Ga3InPSb3 (space group No. 1), (010) face, 4.3 Å thick film; DFT (PBEsol); electron affinity: 3.8 eV
RhMo5Nb6 (space group No. 71); DFT (PBEsol); lowest Γ-point phonon frequency excluding acoustic modes (imaginary reported as negative): 133.5 cm^-1
RhLiNa2H6 (space group No. 225), Mg replacing Li, 1/4 substitution; DFT-LDA; theoretical largest gap near E_F: 1.635 eV; theoretical electronic gap between occupied and empty levels: 0.000 eV
2H-molybdenum(IV) telluride, La replacing Mo, 1/8 substitution; vdW-DF-cx (remark: doubtful: it includes the strain energy of another functional's geometry); substitution energy E_sub: 0.3 eV
ZnMgO2 (space group No. 51), (100) face, 14.8 Å thick film; vdW-DF2; theoretical minimum vertical band gap: 2.464 eV; vs experiment: ZnMgO2 (alloy, P63mc): band gap 4.5 eV (film)
SnGe2SiTe2S6 (space group No. 1); MACE-MPA-0+D3(BJ) (machine-learned potential); modulus of rigidity (Hill average): 14.65 GPa; Hill-averaged Young's modulus: 37.71 GPa; Γ-point frequency of the computational cell's topmost phonon branch: 469.8 cm^-1; energy of mixing ΔE_mix (reference states: SnGe2SiTe8 and SnGe2SiS8, both in space group P-4): 16.00 meV/atom; Poisson's ratio (Voigt–Reuss–Hill average): 0.287; longitudinal wave velocity of the polycrystalline aggregate: 3.558 km/s
PtCo2W (space group No. 119), (100) face, 3.7 Å thick film; DFT-LDA; density of states N(E) averaged over approximately E_F ± 0.2 eV: 1.811 states/eV per atom; degree of spin polarisation around E_F: -48.44 %
Ga5AlAu3La3 (space group No. 8); PET-OMat-S (machine-learned potential); formation energy from the elements: -0.7 eV/atom
In8Hf5Y (space group No. 8), intermediate pair; DFT (r2SCAN) (remark: doubtful: the result may have an error that comes from the set-up or the analysis); pair binding energy (negative = bound): -0.173 eV
Mo3WS6Te2 (space group No. 187), neutral Mo interstitial, 36-atom cell, μ_i = μ_i(pure element); DFT (PBEsol) (remark: doubtful: it includes the strain energy of another functional's geometry); formation enthalpy: 2.7 eV
In2IrLa (space group No. 63), (001) face, 8.1 Å thick film; r2SCAN-L; WF: 3.8 eV
Al2Au4Mn (space group No. 139), neutral Mn vacancy, 28 atoms per supercell; N12 (remark: doubtful); total spin magnetic moment of the cell: 3.357 Bohr magnetons